Within DD-RSH-CAM with spin-orbit coupling, chalcopyrite CdSiAs2 is found to have a calculated energy by which the lowest direct gap exceeds the band gap with the DD-RSH-CAM functional of 0.00 eV.
Cu2GaAlTe4 [No. 82] (gap: HSE06, wavelength: 1550, thickness: 500) was studied in r2SCAN with independent particles and HSE06's gap, where absorption reaches 1 per μm (remark: by direct transitions alone, 0.22 eV above the indirect gap), where its threshold energy hν for an absorption coefficient of 1 per micron equals 1.89 eV.
Within r2SCAN meta-GGA, Zr8O3N [No. 12] is found to have a shear modulus of elasticity of 100 GPa and an E of 252 GPa.
Within HSE06 hybrid DFT, NaAl5Ti2O12 [No. 55] is found to have a net magnetization of 0.00 μB per atom.
NiMnFeS4 [No. 74] was studied in r2SCAN, at 300 K with vibrations, where its mean atomic volume at T = 300 K (r²SCAN, lattice vibrations included) equals 17.20 Å³/atom.
Within r2SCAN meta-GGA, Ca2Y2Al4O11(010) surface [No. 8] is found to have a surface energy of 1.40 J/m^2.
In experiments on GeO2 (P42/mnm), the thermal conductivity is 52.9 W/(m K) (film, 1100 nm, along c, 300 K, time-domain thermoreflectance). rutile GeO2 [P42/mnm] was studied in Boltzmann equation in the hybrid HSE06, where its relative coherence contribution to the lattice thermal conductivity at 300 K (BTE, HSE06) equals 0.55 %, its HSE06 anisotropy ratio (max/min) of the lattice thermal conductivity at 300 K equals 1.64, its smallest principal value of the lattice thermal conductivity tensor at 300 K (HSE06) equals 38.25 W m⁻¹ K⁻¹, its mean relative phonon linewidth at 300 K (HSE06) equals 0.9 % and its HSE06-BTE ⟨κ_l⟩ at 300 K equals 46.40 W m⁻¹ K⁻¹.
Within phonons alone in PBEsol, with the spins held in order, at 300 K, GdB [No. 63] is found to have a phonon-limited electron mean free path at 300 K of 5.1 nm and a ρ_ph(300 K) of 31.50 μΩ·cm.
Na2InTi(PO4)3 [No. 9] was studied in r2SCAN meta-GGA, where its D_calc equals 3.36 g/cm^3, its ΔE vs. competing phases equals 34 meV atom⁻¹ and its atomisation energy per atom equals 5.34 eV atom⁻¹.
Measurements on GaP (F-43m) find a volume of 20.24 Å³/atom (diffraction). Within B3LYP, cubic GaP is found to have a cell volume per atom of 21.2 Å³/atom.
Within HSE06 hybrid DFT, Ba4Bi2O [I4mm] is found to have a net magnetization of 0.00 μB per atom.
Within r2SCAN meta-GGA, Zr2Pd3Cu [No. 99] is found to have a phonon-limited resistivity at 300 K along the most conductive direction (r2SCAN, with any spin-orbit correction) of 9.83 μΩ·cm.
Within r2SCAN meta-GGA, Ti2MoIr [Fm-3m] is found to have a net transport spin polarization along the majority-spin direction of 0.00 %, a ħω_p (minimum over directions) of 5.64 eV, a maximum plasma frequency over all directions of 5.64 eV, a ρλ figure of merit of 7.8 10⁻¹⁶ Ω m², a ρλ along the best axis of 7.8 10⁻¹⁶ Ω m² and a resistivity times electron mean free path along the axis where the product is largest of 7.8 10⁻¹⁶ Ω m².
KIrSi [No. 129] was studied in r2SCAN meta-GGA, where its unscreened plasma frequency along a equals 2.73 eV, its ħω_p,b equals 2.73 eV and its ω_p,c equals 0.12 eV.
Gd3MgO [Pm-3m] was studied in r2SCAN meta-GGA, where its degree of cancellation of the positive thermal expansivity contribution by negative-γ phonon modes at T = 300 K (r2SCAN meta-GGA) equals 2 % and its direction-averaged CLTE at 300 K (full QHA with r2SCAN) equals 13.9 ppm/K.
Within PBEsol, with HSE06's band energies, MgCdZn2S4 [No. 121] is found to have a weighted electron mobility μ(m*_DOS/m_e)^(3/2) of 33 cm²/Vs and a c-axis electron mobility (tetragonal, trigonal or hexagonal) of 320 cm²/Vs.
Within r2SCAN meta-GGA, ZrAl2Si [No. 119] is found to have a phonon-limited resistivity at 300 K along the most conductive direction (r2SCAN, with any spin-orbit correction) of 27.58 μΩ·cm.
Within r2SCAN meta-GGA, Zr5Sn3Se [No. 193] is found to have a formation energy from the elements of -0.89 eV atom⁻¹.
B2 LiMg was studied in r2SCAN+rVV10, where its net transport spin polarization along the majority-spin direction equals 0.00 %, its root mean square Fermi velocity equals 10.26 10⁵ m/s, its ħω_p (minimum over directions) equals 7.28 eV, its ρλ figure of merit equals 9.8 10⁻¹⁶ Ω m², its ρλ along the best axis equals 9.8 10⁻¹⁶ Ω m² and its resistivity times electron mean free path along the axis where the product is largest equals 9.8 10⁻¹⁶ Ω m².
Within HSE06 hybrid DFT, CeHf3O8 [No. 1] is found to have a calculated band-gap energy of 3.67 eV.
Within HSE06 hybrid DFT, CuCdAlTe3 [No. 21] is found to have a formation energy from the elements of -0.52 eV atom⁻¹.
Within r2SCAN meta-GGA, Zr6N [P-31m] is found to have a formation energy from the elements of -0.57 eV atom⁻¹.
SrLaZnRuO6 [No. 216] was studied in Meep, on r2SCAN with the gap of HSE06, where its wire-grid polarisation extinction ratio for 365 nm light equals 9.0 dB and its transmittance of the wire-grid polariser at a wavelength of 365 nm equals 78 %.
Tl4Mg3F10 [No. 139] was studied in HSE06+D3, where its net magnetization equals 0.00 μB per atom.
Within r2SCAN+rVV10, AcGaN [No. 129] is found to have a D_calc of 8.65 g/cm^3, a ΔE vs. competing phases of 139 meV atom⁻¹, an atomisation energy per atom of 4.84 eV atom⁻¹ and a density of states at the Fermi level of 0.27 per eV per atom.
The (101) surface of Sr4V4O11 [C2/m] was studied in r2SCAN meta-GGA, where its surface energy equals 1.11 J/m^2.
As measured, LiGaS2 (Pna21) has a density of 2.94 g/cm³ (calculated X-ray density). LiGaS2 [No. 33] was studied in r2SCAN meta-GGA, where its D_calc equals 2.91 g/cm^3, its ΔE vs. competing phases equals -103 meV atom⁻¹ and its atomisation energy per atom equals 3.77 eV atom⁻¹.
Sc3As2S [No. 164] was studied in r2SCAN meta-GGA, where its net transport spin polarization along the majority-spin direction equals 0.00 %, its ħω_p (minimum over directions) equals 4.11 eV, its maximum plasma frequency over all directions equals 4.34 eV, its ρλ figure of merit equals 18.9 10⁻¹⁶ Ω m², its ρλ along the best axis equals 18.2 10⁻¹⁶ Ω m² and its resistivity times electron mean free path along the axis where the product is largest equals 20.5 10⁻¹⁶ Ω m².
Ti3NbIr2 [P4mm] was studied in r2SCAN meta-GGA, where its compression modulus equals 204 GPa.
The (10-11) surface of hexacelsian (BaAl2Si2O8) [No. 147] was studied in r2SCAN meta-GGA, where its surface energy equals 0.92 J/m^2.
pyrochlore Cd2Sb2O7 was studied in HSE06 hybrid DFT, where its calculated band-gap energy equals 2.34 eV.
antiperovskite Co3InN was studied in r2SCAN meta-GGA, where its cell volume per atom equals 11.2 Å³/atom.